{"formula": "Ta5Fe6GeSb4", "sg": "P1", "xc": "r2SCAN meta-GGA", "mean atomic volume [Å³ per atom]": 16}
{"formula": "Nb3N4", "sg": "I-43m", "xc": "r2SCAN meta-GGA", "mean atomic volume [Å³ per atom]": 12}
{"formula": "Na4PtIn", "sg": "P63/mmc", "xc": "r2SCAN meta-GGA", "mean atomic volume [Å³ per atom]": 29}
{"formula": "Hg9Sc2Ge4F24", "sg": "P-1", "xc": "r2SCAN+D4", "mean atomic volume [Å³ per atom]": 16}
{"formula": "vanadium(V) oxide (V2O5)", "sg": "Pnma", "xc": "r2SCAN+D4", "mean atomic volume [Å³ per atom]": 13, "measured": "V2O5 (Pmmn): volume 12.80 Å³/atom (292 K, diffraction)"}
{"formula": "tetragonal barium peroxide", "sg": "I4/mmm", "xc": "r2SCAN meta-GGA", "mean atomic volume [Å³ per atom]": 17, "measured": "volume 16.33 Å³/atom (diffraction)"}
{"formula": "Sc3MgC", "sg": "Pm-3m", "xc": "r2SCAN meta-GGA", "mean atomic volume [Å³ per atom]": 20}
{"formula": "Pr6YGa", "sg": "P4/mmm", "xc": "r2SCAN meta-GGA", "mean atomic volume [Å³ per atom]": 34}